Calculated properties

Formula  Space group  Case  Theory  Remark  Result  measured
PtPdTe4  P21/c  -  PBEsol  without LO-TO splitting  highest-frequency Γ mode without LO–TO splitting 163 1/cm  -
monoclinic HfO2  -  La_{Hf} defect, 1 in 8  PBE  -  total magnetization of the cell 1 μB; maximum local spin moment 0.375 μB  -
3R-MoSe2  -  isolated sheet, 3 layers  PBE+D3(BJ)  -  calculated energy gap 0.9 eV  MoSe2 (3-layer polytype, R3m): optical gap = 1.51 eV (nanostructure, 2 layers, photoluminescence)
NaLaGa8  C2/m  -  PBE  -  incompressibility 52 GPa  -
D022 VAl3  I4/mmm  Ta_{V} defect, 20% Ta  PBE  -  DOS near E_F (about ±0.4 eV) 0.275 states/eV per atom  -
Pd3P  Pnma  As substituting for P, 1 in 8  PBEsol  -  DOS near E_F (about ±0.4 eV) 0.380 states/eV per atom  -
HfGa2(001) surface  I41/amd  18.9 Å film  PET-OMAD-S (machine-learned potential)  -  surface energy per unit area 1.4 J/m^2  -
Sn2S3Se  Imm2  Al_{Sn} defect (next to 5 S and 1 Se), 12.5% Al  PBE0  -  calculated widest gap in the density of states around E_F 0.848 eV; calculated HOMO-LUMO energy gap ΔE_HL 0.000 eV  -
Y3GaSc6N10  Pm  -  HSEsol  doubtful: it includes the strain energy of another functional's geometry  energy relative to the composition-weighted average of Y2Sc3N5 and Ga2Sc3N5 in their C2/m forms 20.37 meV atom⁻¹  -
Ta3ReS4Te4  Pm  -  PBE+D3(BJ)  doubtful  DOS near E_F (about ±0.4 eV) 0.417 states/eV per atom  -
MnVO4(100) surface  Pmn21  7.2 Å film  WC  -  DOS near E_F (about ±0.2 eV) 0.194 states/eV per atom; spin polarization near E_F 95.16 %; maximum local spin moment 3.699 μB  -
MgCl2  P42/mnm  V_{Cl}^{0} defect, under -1% of biaxial strain in the (001) plane, 24-atom cell  PW91  doubtful: a missing or small moment may come from starting with too little spin, or none  total magnetization of the cell 0.000 μB; maximum local spin moment 0.000 μB  -
BiAsSb2Se3Te3  Pm  -  PBE+D3(BJ)  -  energy relative to the composition-weighted average of Bi2Sb2Se3Te3 and As2Sb2Se3Te3 in their Cm forms 5.867 meV atom⁻¹  -
In3Al2P5  Cm  -  HSE06@PBE  -  calculated energy gap 1.9 eV  In3Al2P5 (alloy, P63mc): band gap = 2.23 eV (nanostructure, 300 K, photoluminescence)
SnF2  P41212  -  PET-OMAD-S (machine-learned potential)  -  mean atomic volume 18 A^3/atom  SnF2 (P212121): volume = 18.11 Å³/atom (diffraction)
Y2Sc3AlN6  C2/m  (010) surface, 4.9 Å film  r²SCAN  doubtful: the gap is so narrow that the bands may be crossed or inverted  calculated energy gap 0.1 eV  -